Benchmark for YbMnSb2 (P4/nmm)

Lattice constant a: measured: 4.31 Å (tetragonal layered pnictide, single crystal, diffraction); 4.322 Å (tetragonal HfCuSi2 type, single crystal, 300 K, single-crystal X-ray diffraction) | calculated: GGA-PBEsol 4.242 Å; r²SCAN 4.313 Å
Lattice constant c: measured: 10.828 Å (tetragonal HfCuSi2 type, single crystal, 300 K, single-crystal X-ray diffraction); 10.85 Å (tetragonal layered pnictide, single crystal, diffraction) | calculated: r²SCAN 10.65 Å; GGA-PBEsol 9.967 Å
Debye temperature: measured: 204 K (tetragonal layered, single crystal, calorimetric, low-temperature specific heat in 9 T) | calculated: r²SCAN 231 K